C5H7BrO2Pd (P-1): calculated and measured properties

Volume. Calculations give 10.88 Å³/atom with r2SCAN+rVV10. In the lab it is 11.34 Å³/atom (100 K, diffraction).